First-principles data

## A15 Mo3Ge (Pm-3n), P = 4.5 GPa
LDA results
volume: 14.3 Å³/atom

## Ti4IrNi3 (R-3m), -1.6% biaxial strain parallel to (0001)
r2SCAN results
volume: 13.6 Å³/atom

## WTi2Mo2C5 (R3m)
PBEsol results
volume: 10.1 Å³/atom

## NbInF3 (Pm-3m)
r2SCAN-L results
volume: 15.9 Å³/atom

## La6SbBi5 (C2/m), uniaxial strain ∥ [100]: -0.75%
MACE-MPA-0 (machine-learned potential) results
volume: 36.7 Å³/atom

## Ga2Al4Sb3As3 (Cm)
MACE-MPA-0 (machine-learned potential) results
volume: 26.6 Å³/atom

## In3Ga2BN6 (P3m1)
r2SCAN results
volume: 12.6 Å³/atom

## Cu3Ag2Sn (Amm2), uniaxial strain ∥ [100]: +1.2%
PET-OMat-S (machine-learned potential) results
volume: 15.7 Å³/atom

## Pd3CuO (Pm-3m)
r2SCAN results
volume: 13.9 Å³/atom

## NbMnGa (P63/mmc)
MACE-MPA-0 (machine-learned potential) results
volume: 15.2 Å³/atom

## Mo4AlGeC2 (P-6m2), -1.2% biaxial strain parallel to (10-10)
HSE06 results
volume: 12.9 Å³/atom

## ZnGeAs2 (P-4m2)
PET-OMat-S (machine-learned potential) results
volume: 23.5 Å³/atom
experiment: ZnGeAs2 (I-42d): volume 22.40 Å³/atom (diffraction)

## Mg2TaSe3 (P-3m1)
LDA results
volume: 19.0 Å³/atom

## Hf3TiN2 (Amm2), +0.5% biaxial strain parallel to (001)
PBEsol results
volume: 14.4 Å³/atom

## Mg2AlSi2 (Immm), uniaxial strain ∥ [010]: -1.6%
CHGNet 0.3.0 (machine-learned potential) results
volume: 18.7 Å³/atom

## AuCu2Sn4 (C2/m)
PET-OMAD-S (machine-learned potential) results
volume: 20.4 Å³/atom

## Mn2FeGa (P4/mmm)
SevenNet-l3i5 (machine-learned potential) results
volume: 12.8 Å³/atom

## K4NaLiB2P4 (Cm), P = 1 GPa
PET-OMAD-S (machine-learned potential) results
volume: 24.1 Å³/atom

## Co2S (Cmcm), P = 4 GPa
vdW-DF2 results
volume: 14.4 Å³/atom

## orthorhombic WSnO4
PBEsol results
volume: 13.6 Å³/atom
experiment: volume 13.65 Å³/atom (diffraction)

## Cd2SnS3 (C2/m), C2/m-ordered
PBEsol results
volume: 21.0 Å³/atom

## Zr3Se5Te (R3)
rev-vdW-DF2 results
volume: 26.1 Å³/atom

## Be2IrZnO6 (R-3)
PBEsol results
remark: doubtful
volume: 9.3 Å³/atom

## TiSi2O6 (C2), +3.6% uniaxial strain along [010]
rigid-ion Morse (force field) results
volume: 14.9 Å³/atom

## CrIr3Rh2 (Amm2)
r2SCAN results
volume: 13.6 Å³/atom

## hexagonal WC (P-6m2)
PET-MAD-S 1.6 (machine-learned potential) results
volume: 10.5 Å³/atom
experiment: volume 10.38 Å³/atom (300 K, diffraction)

## BaRu2SnO6 (P4/mmm)
r2SCAN results
volume: 12.6 Å³/atom

## CoCrSb (Pnma)
PET-OMat-S (machine-learned potential) results
remark: doubtful: it relaxed to a cell whose proportions differ from the given one's by over 8%
volume: 15.5 Å³/atom

## CaIn3 (Pm-3m)
r2SCAN results
volume: 25.8 Å³/atom

## Fe2PtNiN (P4/mmm)
rVV10 results
volume: 11.6 Å³/atom

## LiLaPt2Al2 (P-3m1)
PET-MAD-S 1.6 (machine-learned potential) results
volume: 18.8 Å³/atom

## Na2SrSe2 (P-3m1), +1% biaxial strain in the (11-20) plane
PBEsol+D3(BJ) results
volume: 26.2 Å³/atom